Computed values

With r2SCAN+rVV10, we obtain for cesium cadmium phosphate in P6_3, #173 an E_f of -2.2 eV atom⁻¹. With r²SCAN, we obtain for the AcCuSi(10-12) surface in P6_3/mmc, #194 an E_surf of 1.0 J/m^2. With r²SCAN, we obtain for Ba2PdAu in Pmmn a net spin moment of 0.0 μB/atom. With HSE06+D3, we obtain for silicon diarsenide in Pbam, #55 a theoretical E_g of 1.1 eV. With r2SCAN+U, we obtain for SrNiTeO6 in P312 a theoretical E_g of 1.9 eV. With HSE06+D3, we obtain for GaInS2Se in Cmc2_1, #36 an E_f of -0.7 eV atom⁻¹. With r²SCAN, we obtain for SrLa2O4 in Fd-3m a mean atomic volume of 20 Å³/atom. Calculations on the Cl12F12K5LiSc6(001) surface in P2_1, #4 with r²SCAN yield an E_surf of 0.2 J/m^2. With PBE, we obtain for InLa3 in Fm-3m, #225 a mean atomic volume of 33 Å³/atom. Experimentally, InLa3 (Pm-3m) has a volume of 32.88 Å³/atom (diffraction). Calculations on Ru: the Ru(0001) surface with 3 N and 2 H added, structure d7dfcb with r²SCAN yield a relative energy (starting structure = 0) of -1.33 eV. Calculations on the NH-bridged dimer F-Si(CH2)-NH-Si-Br (strain = +1.5%) with PBE yield a ΔE(strain + steric) of 1.13 eV per dimer and an IE of 5.31 eV. Calculations on spinel S4Sc2Zn with DD-RSH-CAM with spin-orbit coupling yield a theoretical lowest direct band-to-band transition energy minus band gap in DD-RSH-CAM of 0.00 eV. With PBEsol, we obtain for GaIn3As3P under −1.15% strain an energy relative to the constituent binaries of 33.9 meV atom⁻¹. Calculations on Ir2Si2U in I4/mmm, #139 with r²SCAN yield a net spin moment of 0.0 μB/atom. Calculations on HfO2: monoclinic HfO2 with 2 Al added, and 2 Hf and 1 O removed, structure 0baa41 with r²SCAN yield a relative energy (starting structure = 0) of -0.78 eV. With PBEsol, we obtain for Si: silicon with 1 B, 1 N and 2 H added, and 1 Si removed, structure dc87a0 a relative energy (starting structure = 0) of -3.25 eV.